Calculated properties

formula & space group & system & theory & remark & result & lab value \\
\hline
HfTiO4 & Cmmm & - & SevenNet-l3i5 (machine-learned potential) & - & heat of formation -3.25 eV per atom & HfTiO4 (orthorhombic alpha-PbO2 type, disordered, Pbcn): formation enthalpy = -2034 kJ/mol (powder, 298 K, oxide-melt solution calorimetry with tabulated oxide enthalpies) \\
Cu3In2O6Sc & C2/m, No. 12 & - & PBEsol & - & theoretical bandgap 0.90 eV & - \\
CaO2Zn & R3m, No. 160 & - & PBEsol & - & me* 0.26 m_e & - \\
epsilon-FeSi & - & - & PBEsol & - & mass per unit volume 6.517 g cm⁻³; nearest-neighbor distance averaged over all atoms 2.260 Å; unit-cell parameter a 4.406 Å; mean bond length between the Fe site and its 4 nearest neighbours 2.286 Å & density = 6.1 g/cm³, a = 4.483 Å (B20) \\
Ge2HfO8Zr & I-4, No. 82 & P = 5 GPa & PBE & - & volume 10.5 A^3/atom & - \\
CdSnO2 & P4mm & - & PBE+D3(BJ) & - & theoretical Eg^dir 1.108 eV & - \\
Si4C3Ge & P-43m & - & r2SCAN+rVV10 & doubtful: it includes the strain energy of another functional's geometry & heat of formation 0.17 eV per atom & - \\
Ca3Sn2Te7 & I4/mmm, No. 139 & P = 2 GPa & PBEsol & - & mean density of states in a window of roughly ±0.4 eV centred on EF 0.491 states/eV per atom & - \\
InSbSeTe2 & - & isolated sheet & TPSS & - & EA 4.89 eV & - \\
rock-salt BiY & - & - & AM05 & - & heat of formation -0.95 eV per atom & formation enthalpy = -44 kcal/mol, or -0.954 eV/atom (NaCl type) \\
Al2AsInN2 & Imm2, No. 44 & - & PBEsol & - & volume 15.0 A^3/atom & - \\
S6SnY2Zn & P-6m2, No. 187 & - & PW91 & doubtful & mean density of states in a window of roughly ±0.2 eV centred on EF 0.190 states/eV per atom & - \\
AlGaIn2OS5 & Cm, No. 8 & ε_[010] = -1.2%, uniaxial & PBEsol & - & strain energy Es 1.091 meV per atom; uniaxial stress (+ tensile, − compressive) -1.480 GPa & - \\
Ge2Sc2Te5 & P-3m1, No. 164 & ε_[11-20] = -1.2%, uniaxial & rev-vdW-DF2 & - & volume 28.4 A^3/atom & - \\
C3V4Zn & P63/mmc, No. 194 & - & MACE-MPA-0 (machine-learned potential) & - & K0 239 GPa & - \\
B4CoMn & Pmm2, No. 25 & (001) in-plane biaxial strain of -1.2% & PBEsol & - & volume 7.4 A^3/atom & - \\